Simulation summary

Within G0W0+BSE, CsSrF₃ (cesium strontium fluoride) (R3c) (at the lattice parameters of CsBaF₃) is found to have an electron–hole binding energy of the lowest direct excitonic state of 1.612 eV, an energy of the first bright exciton of 7.476 eV and a refractive index n at 589 nm with electron-hole interaction of 1.488.
alpha-germanium telluride was studied in r2SCAN, where its volume equals 28.0 A^3/atom. Experimentally, GeTe (Fm-3m) has a volume of 26.81 Å³/atom (diffraction).
Within LDA, Al₂B₃N₄As (Imm2) is found to have a ΔE_f of -0.87 eV per atom.
AlPt₃ (Pm3̄m) ((001) biaxial strain, ε = -2.4%) was studied in PET-OMAD-S (machine-learned potential), where its softest optical mode frequency at q = 0 (negative if unstable) equals 105.3 cm-1.
Mo₁₀TiTa (P1̄) was studied in PET-MAD-S 1.6 (machine-learned potential) (remark: without LO-TO splitting), where its highest optical phonon frequency at Γ equals 254 cm-1.
Within sX-LDA, Mg₂HgBeSe₄ (R3m) (at the lattice parameters of BeHgMg₂S₄) is found to have a calculated band gap of 1.88 eV.
Within rVV10, TiZrSe₄ (P2/m) is found to have a volume of 24.2 A^3/atom. In the lab, it shows a volume of 23.13 Å³/atom (diffraction).
NiPt₂W (Pmmm) was studied in PET-OMat-S (machine-learned potential), where its softest optical mode frequency at q = 0 (negative if unstable) equals 90.71 cm-1.